MgS (P3m1) by HSE06 -> theoretical min. direct gap 4.16 eV
LuCuS2 (R3m) by HSE06 -> theoretical min. direct gap 3.19 eV
BiMgO(BO3) (Pnma) by HSE06 -> static dielectric constant κ 20.4
LaPdHg (P-62m) by linear response in PBEsol -> EPC constant λ 0.47
PbCrSe2 (Cmcm) by r2SCAN -> total magnetic moment per atom 0.00 Bohr magnetons per atom
LiIrBe2 (Fm-3m) by r2SCAN -> root mean square Fermi velocity 10.64 10⁵ m/s
ScCrB4 (Cmmm) by PBE -> volume per atom 9.0 Å³ per atom
CsLuO2 (R32) by r2SCAN, of the electrons alone, at long wavelengths -> index of refraction 1.778, refractive index anisotropy (Δn) 0.010
ZnPtTeO6 (P312) by HSE06 -> volume per atom 11.3 Å³ per atom
MnCrO4 (Cmmm) by r2SCAN -> enthalpy of formation -2.08 eV atom⁻¹
MgGeO3 (C2/m) by r2SCAN -> r2SCAN electronic dielectric constant 3.18
Sr2GaSbO6 (Fm-3m) by a calculation of effective masses (r2SCAN on HSE06's structure, without spin-orbit coupling) -> lowest hole effective mass in any crystal direction 1.80 m_e, hole effective mass in the heaviest direction 1.80 m_e, VB1–VB2 splitting at the VBM 0.00 eV, minimum CB to CB+1 separation ΔE_min around the CBM 4.01 eV, minimum VB1–VB2 splitting over states near the VBM 0.00 eV
TeBr2Cl2 (P2/c), gap: G0W0, wavelength: 589, thickness: 500 by r2SCAN+rVV10 with independent particles and G0W0's gap -> polarization-dependent absorption edge shift 0.36 eV, absorption coefficient at 589 nm 0.00 per μm, high-frequency dielectric constant ε_∞ in the independent-particle approximation 4.79, Abbe no. 13.3
β-SeO2 by the Bethe-Salpeter equation (on r2SCAN's bands) -> BSE binding energy of the lowest singlet exciton 1.246 eV, energy of the first bright exciton relative to the lowest singlet exciton 0.000 meV, E(first non-dark singlet) − E(S_1) 0.000 meV, total oscillator strength of the lowest bright exciton 3.61 per nm³, lowest bright exciton oscillator strength for optimally polarised light 10.8 per nm³, energy of the lowest singlet exciton relative to the lowest triplet 481.5 meV
NbVO5 (Cc) by r2SCAN -> total magnetic moment per atom 0.00 Bohr magnetons per atom
ZnSc2S4 (Fd-3m) by r2SCAN+rVV10 -> lowest zone-center optical phonon frequency 100 cm^-1, phonon ω_max 405 cm^-1
ScNiAs (F-43m) by HSE06 -> theoretical min. direct gap 1.65 eV
ThGeO4 (P-43m) by r2SCAN -> volume per atom 15.5 Å³ per atom; vs measured: ThGeO4 (I41/amd): volume 14.24 Å³/atom (diffraction)
K2TlCl3 (P4/mmm) by r2SCAN -> electronic dielectric constant 3.23
TaPt2Zn (I4/mmm) by r2SCAN (remark: the magnetic order is undecided) -> total magnetic moment per atom 0.18 Bohr magnetons per atom
Zr5Ti3Ge4O24 (C2) by r2SCAN -> theoretical bandgap 3.29 eV
Lu2SnC (P63/mmc) by r2SCAN -> enthalpy of formation -0.72 eV atom⁻¹
KCu3Te2 (C2/m) by HSE06 -> theoretical bandgap 1.15 eV
MgZnTe2 (P-4m2) by r2SCAN+rVV10 -> enthalpy of formation -0.76 eV atom⁻¹